Calculated properties

According to r2SCAN meta-GGA, Pb2SSe2Sn (P-3m1, No. 164) (-2% biaxial strain in the (10-10) plane) (remark: without LO-TO splitting) has a highest optical phonon frequency at Γ of 209 cm⁻¹. At the GGA-PBEsol level, F6SrTh (Fm-3m, No. 225) (remark: without LO-TO splitting) shows a highest optical phonon frequency at Γ of 558 cm⁻¹. According to r2SCAN meta-GGA, ordered Mg0.5Cd0.5O (I-42d, No. 122) (remark: without LO-TO splitting) has a highest optical phonon frequency at Γ of 550 cm⁻¹. According to GGA-PBEsol, In2B4N3P3 (C222) (remark: without LO-TO splitting) has a highest optical phonon frequency at Γ of 1015 cm⁻¹. According to PET-MAD-S 1.6 (machine-learned potential), ordered Hg0.5Zn0.5S (Pna21, No. 33) (remark: without LO-TO splitting) has a highest optical phonon frequency at Γ of 317 cm⁻¹. According to GGA-PBEsol, ordered GaAs0.5Sb0.5 (P-4m2, No. 115) (+1.5% biaxial strain in the (001) plane) (remark: without LO-TO splitting) has a highest optical phonon frequency at Γ of 242 cm⁻¹. At the HSE06 hybrid DFT level, monoclinic O3W (P21/c, No. 14) (-3% uniaxial strain along [100], other dimensions held) (remark: without LO-TO splitting) shows a highest optical phonon frequency at Γ of 1113 cm⁻¹. At the HSE06 hybrid DFT level, paraelectric Al2BaO4 (+1.5% uniaxial strain along [1-100]) (remark: without LO-TO splitting) shows a highest optical phonon frequency at Γ of 977 cm⁻¹. According to MACE-MPA-0 (machine-learned potential), Ta2WSiC4 (P3m1) (+1.6% biaxial strain in the (0001) plane) (remark: without LO-TO splitting) has a highest optical phonon frequency at Γ of 579 cm⁻¹. At the WC level, ClI2Li3 (Imm2, No. 44) (remark: without LO-TO splitting) shows a highest optical phonon frequency at Γ of 386 cm⁻¹. At the r2SCAN meta-GGA level, Ba2PbSe4Sr (P2/m, No. 10) (+2.25% biaxial strain in the (001) plane, other dimensions held) (remark: without LO-TO splitting) shows a highest optical phonon frequency at Γ of 136 cm⁻¹. According to rVV10, 2H-NbS2 (+2.4% biaxial strain in the (0001) plane, other dimensions held) (remark: without LO-TO splitting) has a highest optical phonon frequency at Γ of 362 cm⁻¹. Measurements on unstrained NbS2 (3-layer polytype, R3m) find a highest zone-centre phonon of 450 cm⁻¹ (Raman spectroscopy). At the Stillinger-Weber (force field) level, ordered Hg0.75Zn0.25Se (R3m, No. 160) (-1% biaxial strain in the (11-20) plane) (remark: without LO-TO splitting) shows a highest optical phonon frequency at Γ of 316 cm⁻¹. According to PET-OMat-S (machine-learned potential), MoNbO9W (P3m1, No. 156) (remark: without LO-TO splitting) has a highest optical phonon frequency at Γ of 939 cm⁻¹. According to r2SCAN+D3(BJ), Se8Sn3Ti (P2/m, No. 10) (remark: without LO-TO splitting) has a highest optical phonon frequency at Γ of 276 cm⁻¹. At the r2SCAN meta-GGA level, GeO4Zr (I41md, No. 109) (on the lattice of ZrPbO4) (remark: without LO-TO splitting) shows a highest optical phonon frequency at Γ of 634 cm⁻¹. When unstrained GeO4Zr (I41/a) is measured, the highest zone-centre phonon is 802 cm⁻¹ (powder, Raman spectroscopy).